Calculations on intermetallic RhPtCu2 [P4/mmm, No. 123] with DFT-PBEsol yield a total magnetic moment per atom of 0.25 μB per atom.

Calculations on NiAs-type scandium monotelluride [P63/mmc, No. 194] with DFT-PBEsol yield a density of states N(E) averaged over approximately EF ± 0.2 eV of 0.791 states/eV per atom, a mean carrier speed at the Fermi energy of 3.118 10⁵ m/s, a GH of 35.98 GPa, a Hill Young's modulus EH of 92.23 GPa, an elastic modulus C11 of 97.97 GPa and an elastic modulus C12 of 39.08 GPa.

Calculations on KTiS2 (potassium titanium sulfide) [P-3m1, No. 164] with WC yield a calculated Eg of 0.00 eV.

With PBE+D3, we obtain for gallium phosphide (GaP) (at 2 GPa) (remark: doubtful) a CBM effective mass of 0.32 m₀. In the lab, GaP (F-43m) at ambient pressure shows an electron mass of 0.35 m_e (298 K).

With DFT-PBEsol, we obtain for half-Heusler TiNiSi (-1.2% uniaxial strain along [001]) an elastic strain energy of 1.556 meV atom⁻¹ and an applied uniaxial stress (σ > 0 for tension) of -2.814 GPa.

Calculations on antifluorite potassium hexachloroplatinate with DFT-PBEsol yield a Voigt-Reuss-Hill Poisson ratio ν_VRH of 0.277, a longitudinal sound speed in the polycrystalline material of 2.771 km/s, a polycrystalline transverse sound velocity of 1.540 km/s and a Debye temperature (elastic) of 173.6 K.

Calculations on TiCd [P4/nmm] with PET-OMAD-S (machine-learned potential) yield an average volume per atom of 18.2 Å³/atom. Experimentally, it has a volume of 18.88 Å³/atom (diffraction).

Calculations on ScAuGe [P63mc] with DFT-PBEsol (remark: doubtful) yield a density of states N(E) averaged over approximately EF ± 0.2 eV of 0.188 states/eV per atom.

Calculations on rutile tin dioxide (-1.5% biaxial strain in the (001) plane, other dimensions held) with DFT-PBEsol yield a CBM effective mass of 0.19 m₀. In experiments on unstrained SnO2 (P42/mnm), the electron mass is 0.3 m_e (density-of-states).

Calculations on VTiC (vanadium titanium carbide) [R3m, No. 160] with DFT (r2SCAN) yield a density of states N(E) averaged over approximately EF ± 0.2 eV of 0.828 states/eV per atom, a mean carrier speed at the Fermi energy of 2.855 10⁵ m/s, a free-carrier plasma energy averaged over all directions of 4.282 eV, a bare in-plane plasma frequency ωp,ab of 4.087 eV, an ωp ∥ c of 4.648 eV and a direction-averaged ρλ of 9.144 10⁻¹⁶ Ω m².

With DFT-PBEsol, we obtain for TaSiAs [P4/nmm, No. 129] (remark: without LO-TO splitting) a highest Γ-point phonon frequency of 429 cm^-1. In the lab, TaSiAs (P4/nmm) shows a highest zone-centre phonon of 420 cm⁻¹ (nanostructure, Raman).

With GLLB-SC, we obtain for Zn2STe [R3m, No. 160] (-1.5% uniaxial strain along [0001]) a CBM effective mass of 0.17 m₀.

With GW (G0W0@PBE), we obtain for aluminum antimonide (AlSb) a calculated Eg of 1.70 eV. Measurements on AlSb (F-43m) find a band gap of 1.6 eV (zincblende, 0 K).

Calculations on CaAgTeF [P4/nmm, No. 129] with DFT (LDA) (remark: doubtful) yield a directionally averaged hole effective mass (harmonic mean) of 0.409 m₀.

Calculations on fcc calcium [Fm-3m, No. 225] (at 3 GPa) with DFT-PBEsol yield a calculated Eg of 0.00 eV. As measured, Ca (Fm-3m) at ambient pressure has a band gap of 0 eV (a metal, no gap).

With WC, we obtain for intermetallic AgCuTi2 [P3m1, No. 156] (on the lattice of AgCuAl2) a density of states N(E) averaged over approximately EF ± 0.2 eV of 0.828 states/eV per atom and a mean carrier speed at the Fermi energy of 2.044 10⁵ m/s.

With DFT-PBEsol, we obtain for CsCl-type MgPd [Pm-3m, No. 221] (remark: doubtful: the k-mesh, or the interpolation on it, may be too coarse) a density of states N(E) averaged over approximately EF ± 0.2 eV of 0.452 states/eV per atom and a mean carrier speed at the Fermi energy of 7.765 10⁵ m/s.

Calculations on TaSiC2 [P-4m2, No. 115] with SevenNet-0 (machine-learned potential) yield an elastic modulus C44 of 58.04 GPa, a Voigt-Reuss-Hill Poisson ratio ν_VRH of 0.352, a longitudinal sound speed in the polycrystalline material of 5.300 km/s, a polycrystalline transverse sound velocity of 2.532 km/s and a Debye temperature (elastic) of 367.4 K.

With DFT-PBEsol, we obtain for ZrTi3O8 (zirconium titanium oxide) [C222, No. 21] an average volume per atom of 12.1 Å³/atom.

With DFT (LDA), we obtain for intermetallic TiAg [P-3m1, No. 164] an average volume per atom of 16.1 Å³/atom. As measured, TiAg (P4/mmm) has a volume of 17.17 Å³/atom (diffraction).

Calculations on MgZn2O3 (magnesium zinc oxide) [I-4m2, No. 119] (+1% biaxial strain in the (100) plane) with DFT-PBEsol yield an elastic strain energy of 1.481 meV atom⁻¹ and an average of the two in-plane principal stresses (tension taken as positive) of 2.175 GPa.

With PET-OMAD-S (machine-learned potential), we obtain for nickeline (NiAs) [P63/mmc] (at 4 GPa) (remark: without LO-TO splitting) a highest Γ-point phonon frequency of 314 cm^-1.

Calculations on rock-salt hafnium carbide [Fm-3m, No. 225] with DFT-PBEsol yield a density of states N(E) averaged over approximately EF ± 0.4 eV of 0.145 states/eV per atom, a GH of 192.2 GPa, a Hill Young's modulus EH of 460.5 GPa, an elastic modulus C11 of 547.5 GPa, an elastic modulus C12 of 108.0 GPa and an elastic modulus C44 of 175.7 GPa. Experiment gives HfC (Fm-3m) a shear modulus of 179 GPa (ceramic, 298 K, self-bonded sintered compact), a Young's modulus of 421 GPa (298 K), a C11 of 500 GPa (B1 NaCl, 298 K), a C12 of 114 GPa (B1 NaCl, 298 K) and a C44 of 180 GPa.

With DFT-PBEsol, we obtain for Cd2SSe [P-4m2, No. 115] (-2.4% biaxial strain in the (001) plane, other dimensions held) a calculated minimum direct band gap of 0.712 eV.

Calculations on L10 PdZn [P4/mmm, No. 123] with DFT (r2SCAN) yield a density of states N(E) averaged over approximately EF ± 0.2 eV of 0.210 states/eV per atom, a mean carrier speed at the Fermi energy of 11.12 10⁵ m/s, a free-carrier plasma energy averaged over all directions of 7.396 eV, a bare in-plane plasma frequency ωp,ab of 6.365 eV, an ωp ∥ c of 9.115 eV and a direction-averaged ρλ of 11.03 10⁻¹⁶ Ω m².

Calculations on Ge3Si [P-4m2] (+3% uniaxial strain along [001]) with SevenNet-l3i5 (machine-learned potential) yield an average volume per atom of 23.1 Å³/atom.

With DFT-PBE, we obtain for K2MgI4 [I4/mmm] an average volume per atom of 43.5 Å³/atom.

Calculations on intermetallic CaHg [R-3m, No. 166] with DFT-PBEsol yield an average volume per atom of 25.8 Å³/atom.

With PET-OMAD-S (machine-learned potential), we obtain for NiAs-type PtSn [P63/mmc] a bulk modulus of 134 GPa.

With DFT-PBEsol, we obtain for hafnium trialuminide (HfAl3) [Fmmm, No. 69] a density of states N(E) averaged over approximately EF ± 0.4 eV of 0.329 states/eV per atom, a GH of 89.56 GPa, a Hill Young's modulus EH of 212.5 GPa, a Voigt-Reuss-Hill Poisson ratio ν_VRH of 0.186, a longitudinal sound speed in the polycrystalline material of 6.043 km/s and a polycrystalline transverse sound velocity of 3.753 km/s.

Calculations on AlB2N3 [I-4m2] (+0.5% biaxial strain in the (100) plane) with DFT-PBEsol (remark: without LO-TO splitting) yield a highest Γ-point phonon frequency of 1097 cm^-1.

Calculations on ZrTiGe2 (zirconium titanium germanide) [R-3m, No. 166] with DFT (r2SCAN) yield a density of states N(E) averaged over approximately EF ± 0.2 eV of 0.224 states/eV per atom and a mean carrier speed at the Fermi energy of 4.331 10⁵ m/s.